First-principles data

[DFT-PBEsol] bcc Sn (#229): calculated band gap = 0.0 eV; vs experiment: Sn (α): band gap = 0.0 eV (300 K, direct)
[DFT-r2SCAN] α-quartz O2Si (#154), biaxially strained by +1% in the (0001) plane, cell otherwise fixed (remark: doubtful: the differences between the cells may be largely numerical noise or rounding): mean electron effective mass = 0.50 m_e; vs experiment: O2Si (amorphous): electron mass = 0.5 m_e (film, tunnelling effective mass, thermally grown thin oxide, Fowler-Nordheim tunnelling)
[PET-MAD-S 1.6 (machine-learned potential)] C15 Al2Sc (remark: without LO-TO splitting): highest zone-center phonon frequency = 466 cm-1
[DFT-PBE] GeO6Si2 (#21), under biaxial strain of +1.6% in the (001) plane: volume = 15 Å³/atom
[DFT-PBE] Sc2InGaO6 (P-3m1), +0.75% uniaxial strain along [0001]: lattice constant a = 3.398 Å, lattice constant c = 12.69 Å, density = 4.850 g/cm³, mean distance to the nearest neighbour = 2.091 Å, shortest distance from In to its first shell of neighbours = 2.243 Å, longest distance from In to its first shell of neighbours = 2.243 Å
[DFT-PBEsol] AlCoCuNi (#119): net magnetic moment = 0.2 μB/atom
[GFN1-xTB (tight binding)] WC-type VN (P-6m2): energy relative to the rocksalt structure = 126.5 meV/atom
[DFT-PBEsol] Cd3S2Se (#156), under biaxial strain of -2% in the (10-10) plane: mean electron effective mass = 0.10 m_e
[DFT-PBE] InMn2O6Sc (#164): calculated band gap = 0.0 eV
[PBE+U] Ag2BaO7V2 (#139): volume = 13 Å³/atom
[PET-OMAD-S (machine-learned potential)] ClNPb2 (#166): volume = 22 Å³/atom
[DFT-PBE] chalcopyrite CuGaS2, initial symmetry I-42d (remark: without LO-TO splitting): highest zone-center phonon frequency = 337 cm-1; vs experiment: highest zone-centre phonon = 372 cm⁻¹ (chalcopyrite, Raman spectroscopy)
[MACE-MPA-0 (machine-learned potential)] O3-NaCoO2 (R-3m): volume = 10 Å³/atom
[DFT-PBE] CdHgTe2 (#156): volume = 37 Å³/atom
[DFT-PBEsol] LaZn5 (P6/mmm): density of states within about 0.2 eV of the Fermi level = 0.403 states/eV per atom
[WC] Co5Cu (#164), under biaxial strain of +0.8% in the (0001) plane: density of states within about 0.2 eV of the Fermi level = 1.076 states/eV per atom, spin polarisation near the Fermi level = -69.29 %, largest spin moment on one atom = 1.706 μB
[DFT-PBEsol] Al5As2P2Sb (#119): mean electron effective mass = 0.36 m_e
[HSE06@PBE] AsCCsY2 (#99), under biaxial strain of -0.5% in the (001) plane: calculated band gap = 1.2 eV
[PBE+D3(BJ)] Cl2NbP2W (#187): volume = 17 Å³/atom
[MACE-MPA-0+D3(BJ) (machine-learned potential)] S3Zr (#11), biaxially strained by +2% in the (001) plane, cell otherwise fixed: lowest optical phonon at the zone centre (negative if imaginary) = 56.16 cm⁻¹
[BLYP] GaLi3PbTe4 (#215) (remark: doubtful: the gap is so narrow that the bands may be inverted): hole mass (harmonic mean over directions) = 0.573 m_e
[DFT-r2SCAN] SiSnW (#8): mean distance from the Sn site to its 10 nearest neighbours = 2.867 Å
[DFT-PBE] Be3HgS4 (#8): hole mass (harmonic mean over directions) = 0.649 m_e
[DFT-PBEsol] PtCoFe6 (R-3m): density = 10.36 g/cm³, mean distance to the nearest neighbour = 2.414 Å, lattice constant a = 4.056 Å, lattice constant c = 19.88 Å, mean distance from the Fe site to its 14 nearest neighbours = 2.650 Å